compound	space group	case	method	remark	work function [eV]	experiment
YOs₂Si₂	I4/mmm	(1 0 0)-oriented surface, 6.2 Å film	DFT-LDA	-	4.68	-
Sc₃IrO	R-3c	(10-10)-oriented surface, 7.0 Å film	r2SCAN+D3(BJ)-ATM	-	3.14	-
TiVInC	P63mc	(11-20) surface, 7.6 Å film	GGA-PBEsol	-	3.72	-
CaIn2Ir4Ge4	-	(001) film, about 13 Å thick (on the ordered crystal's own axes), with Sn for the outermost Ge	DFT-LDA	-	4.67	-
CaIrIn₂	Cmcm	(0 0 1)-oriented surface, 8.0 Å film	r²SCAN	-	3.82	-
Sc₄BBi₂	I4/mmm	(0 0 1)-oriented surface, 7.5 Å film	GGA-PBEsol	-	3.02	-
Sc₂SiTe	R-3m	(10-10)-oriented surface, 3.4 Å film	r2SCAN+SOC	-	4.23	-
MnCuGa	-	(11-20) film, about 8 Å thick	GGA-PBEsol	-	4.65	-
V₉W	P2₁/m	(1 0 0)-oriented surface, 14.0 Å film	r²SCAN	-	3.89	-
L12 NbRh₃	-	(1 1 1)-oriented surface, 11.1 Å film	GGA-PBEsol	-	5.07	-
AgInBi	F-43m	(110) surface, 9.6 Å film	r²SCAN	-	4.12	-
ordered In₀.₈Ga₀.₂Te	Immm	(0 1 0)-oriented surface, 12.3 Å film	HISS	-	4.56	-
anti-CdCl2-type yttrium hypocarbide	-	(10-11)-oriented surface, 6.1 Å film	r²SCAN	-	2.89	Y2C (R-3m): work function = 2.9 eV (polycrystal, photoelectron spectroscopy)
AuCu₄	I4/m	(1 1 0)-oriented surface, 4.1 Å film	r²SCAN	-	4.28	-
Ti₂TaSb	P4/mmm	(1 1 0)-oriented surface, 4.9 Å film	SOGGA	-	4.33	-
Hf₃Ru₂Ir	P4/mmm	(1 1 0)-oriented surface, 9.2 Å film	r2SCAN+SOC	-	4.41	-
Hf5Ru6Sn	Immm	(001) surface, 20.4 Å film	HSE	-	4.36	-
IrAu₂Zn₅	I4/mmm	(1 0 0)-oriented surface, 10.0 Å film	r2SCAN+SOC	doubtful: the cells may differ in a second way, such as a distortion that only some of them made, so their differences needn't come from the stated change	4.62	-
CuSn₂As₃	Cc	(0 1 0)-oriented surface, 12.4 Å film	r²SCAN	-	4.57	-
Sc₅Ag₄In	P4/mmm	(1 1 0)-oriented surface, 9.6 Å film	r2SCAN+SOC	-	3.74	-
CrRu₃	P6₃/mmc	(0001)-oriented surface, 4.2 Å film	GGA-PBEsol	-	5.00	-
La₃Zn₂Sn₂	Immm	(1 0 0)-oriented surface, 8.9 Å film	optPBE-vdW	-	3.42	-
V6Mo2Mn	C2/m	(001) surface, 6.3 Å film	DFT-LDA	-	3.89	-
FeGa₂Al₆	-	(10-10) film, about 12 Å thick (on the ordered crystal's own axes), with In for the outermost Al	GGA-PBEsol	-	4.31	-
La4YIn5	P4/mmm	(101) surface, 11.2 Å film	r²SCAN	-	3.22	-
PdAg₅	Cmmm	(1 0 0)-oriented surface, 8.1 Å film	r²SCAN	-	4.36	-
W₂Mo₉	C2/m	(0 0 1)-oriented surface, 10.9 Å film	GGA-PBEsol	-	3.91	-
elemental barium	-	(0001) film, about 14 Å thick	GGA-PBEsol	-	2.40	-
Pt7Ag5	C2/m	(001) surface, 6.9 Å film	HSE	-	5.38	-
Sr₂PtI	P2₁/m	(1 0 0)-oriented surface, 12.3 Å film	r2SCAN+SOC	-	2.19	-
nickel monosilicide	-	(001) film, about 8 Å thick	vdW-DF-cx	-	4.54	-
ScNi	-	(110) film, about 9 Å thick, with Cu for the outermost Ni	HSE	-	3.41	-